DFT results

Compound; Space group; measured; Theory; Remark; Net magnetic moment [μB/atom]
Ni3TeO6 (trinickel tellurate); R3; -; BLYP; -; 0.2
C15 Pt2La; -; -; MS2; -; 0.0
SnTiNi2; Fm-3m; -; r2SCAN+D4; -; 0.0
orthopyroxene manganese metagermanate; -; -; DFT (PBE); in its own antiferromagnetic order; 0.0
Pd3Gd; Pm-3m; saturation moment per atom 1.75 μB (cubic AuCu3 type, 1.8 K, isothermal magnetisation); r2SCAN+rVV10; in its own antiferromagnetic order; 0.0
orthorhombic perovskite samarium ferrite; -; saturation moment per atom 0.0082 μB (orthoferrite, in a saturating field, weak ferromagnetic moment of canted antiferromagnet); r2SCAN meta-GGA; "in its own antiferromagnetic order; 4f moments left out"; 0.0
kieserite-type FeSO4·H2O; -; -; rVV10; in its own antiferromagnetic order; 0.0
B2 YRh; Pm-3m; -; r2SCAN+D3; -; 0.0
rock-salt manganese monosulfide; -; -; revTPSS; in its own antiferromagnetic order; 0.0
CdI2-type VCl2; P-3m1; -; PBE+U; in its own antiferromagnetic order; 0.0
BaMn2As2 (barium manganese arsenide); I4/mmm; -; revTPSS; in its own antiferromagnetic order; 0.0
schreibersite (triiron phosphide); -; saturation moment per atom 1.35 μB; revTPSS; -; 1.4
C15 Co2Ta; Fd-3m; -; B3LYP; in its own antiferromagnetic order; 0.0
orthorhombic gadolinium scandium oxide; -; -; BEEF-vdW; in its own antiferromagnetic order; 0.0
Al4W; Cm; -; RPBE; -; 0.0
tetragonal cerium(III) vanadate; I41/amd; -; DFT-LDA; -; 0.2
thiospinel zinc thiochromite; -; saturation moment per atom 0.8571 μB (single crystal, in a saturating field, 1.5 K, pulsed-field magnetisation); optB88-vdW; in its own antiferromagnetic order; 0.0
L12 Pt3Tm; -; -; HSE06+D3; 4f moments left out; 0.1
UAs2 (uranium diarsenide); P4/nmm; -; rev-vdW-DF2; in its own antiferromagnetic order; 0.0
cubic europous fluoride; -; -; RPBE; -; 2.3
Au2Ti; I4/mmm; -; PBE+D3; in its own antiferromagnetic order; 0.0
chalcopyrite FeAgSe2; -; -; optB86b-vdW; in its own antiferromagnetic order; 0.0
L21 AlTiCo2; -; saturation moment per atom 0.185 μB; AM05; -; 0.2
cubic Laves phase V2Hf; -; -; revTPSS; -; 0.0